Simulation summary

formula	symmetry	system	expt.	functional	result
Ca2Hf7O16	#148	-	volume = 12.21 Å³/atom (diffraction)	DFT (r2SCAN)	average volume per atom 12.2 Å3/atom
ordered Hf0.25Ti0.75O2	#13	In on the Ti site	-	r²SCAN, against HSE06's band edges	donor ionization energy 3.85 eV; acceptor level position above Ev 0.59 eV; min(ET − EV, EC − ET) for the deepest defect level 0.59 eV
ZnGa8V7O24	#164	-	-	hybrid DFT (HSE06)	E_form -2.23 eV atom⁻¹
Ti4CO5	#5	-	-	DFT (r2SCAN)	net magnetization 0.00 Bohr magnetons per atom